According to DFT-r2SCAN, rhombohedral TiMoC2 (No. 166) has a volume of 10.2 Å³ per atom. At the DFT-r2SCAN level, cubic NaBa4B3N6 (No. 229) shows a volume of 17.7 Å³ per atom. In experiments on it, the volume is 17.72 Å³/atom (diffraction). At the r²SCAN+rVV10 level, rhombohedral NaBa6Nb(BO3)6 (No. 148) shows a volume of 13.9 Å³ per atom. At the DFT-r2SCAN level, cubic Ba4GeP4 (No. 218) shows a volume of 31.7 Å³ per atom. At the r²SCAN+rVV10 level, Cs6ZnSb2Te (R-3m) shows a volume of 53.5 Å³ per atom. At the DFT-r2SCAN level, tetragonal NdCo4B4 (No. 86) shows a volume of 10.4 Å³ per atom. In the lab, NdCo4B4 (P42/n) shows a volume of 10.61 Å³/atom (diffraction). According to r²SCAN+D4, rhombohedral Sc6VTe7I7 (No. 155) has a volume of 34.9 Å³ per atom. At the DFT-HSE06 level, hexagonal Ca6IrCu5As6 (No. 189) shows a volume of 20.4 Å³ per atom.